First-principles data

When CoCuO2 delafossite is calculated with r²SCANh, the calculated band gap is 2.04 eV.

When WReB4 (tungsten rhenium boride) in Pmma is calculated with r2SCAN meta-GGA, the net moment is 0.00 μB per atom.

When KSbSe6Sn2 in P-31m is calculated with r2SCAN meta-GGA, the volume is 32.4 Å³ per atom.

We ran vdW-DF-cx on MgSb2Se2Te2 in R-3m and found that its energy of formation is -0.47 eV per atom.

When CoCuAl3 intermetallic in P4/nmm is calculated with r2SCAN meta-GGA, the bulk modulus is 126 GPa.

We ran perturbation theory (r²SCAN) on AgIn5S8 in F-43m (temperature: 600, bands: hse06, carriers: holes, doping: 19) and found that its electronic permittivity, as AMSET was given it is 7.1.

When CdZnI4 (cadmium zinc iodide) in I41cd is calculated with r²SCAN+rVV10, the bulk modulus is 12 GPa.

We ran PBE0 on Na9O18RhSi6 in R3c and found that its band gap by PBE0 is 5.25 eV.

We ran a fit to the RPA's screening (on r²SCAN's bands) on YIn11N12 (yttrium indium nitride) in Cm and found that its inverse range of the screening is 1.30 Å⁻¹.

We ran r²SCAN+rVV10 on marcasite-type RuSb2 in Pnnm and found that its energy of formation is -0.30 eV per atom. Experimentally, RuSb2 (Pnnm) has a formation enthalpy of -50.4 kJ/mol (give or take 0.016, by direct synthesis calorimetry).

When Ba2PbInO6 in Fm-3m is calculated with r²SCAN+rVV10, the spin polarisation of the current, negative for the minority spin is -92 %, the root-mean-square Fermi velocity is 2.34 10⁵ m/s, the lowest plasma frequency of any direction is 2.26 eV, the resistivity times mean free path is 25.2 10⁻¹⁶ Ω m², the resistivity times mean free path, along the best axis is 25.2 10⁻¹⁶ Ω m² and the resistivity times mean free path, along the worst axis is 25.2 10⁻¹⁶ Ω m².

We ran r2SCAN meta-GGA on the (111) surface of NaPd3Hg5 in Aem2 and found that its surface energy is 0.67 J/m².

When Mo3NaS2Se3Tc3Te3 in R3 is calculated with HSE06 hybrid DFT, the calculated band gap is 1.58 eV.

When Cs2HfInO12V3 in P213 is calculated with r²SCAN+U, the bulk modulus is 63 GPa.

We ran r2SCAN meta-GGA on Nb3Be2Ge2 (niobium beryllium germanide) in Immm (spin-orbit: if heavy) and found that its phonon-limited resistivity at 300 K along the best direction in r2SCAN, with any correction for spin-orbit coupling is 23.38 μΩ cm, its ratio of the highest to the lowest resistivity by direction in r2SCAN, with any correction for spin-orbit coupling is 1.18, its phonon-limited resistivity at 77 K by Ziman's formula in r2SCAN, with any correction for spin-orbit coupling is 3.11 μΩ cm, its rise of the phonon-limited resistivity with temperature at 300 K in r2SCAN, with any correction for spin-orbit coupling is 0.387 % per K, its Drude lifetime of the electrons at 300 K in r2SCAN, with any correction for spin-orbit coupling is 12.6 fs and its plasma energy in r2SCAN, with any correction for spin-orbit coupling is 3.92 eV.

We ran r2SCAN meta-GGA on I8Sb2Sc8SeTe in P2/m and found that its energy of formation is -1.36 eV per atom.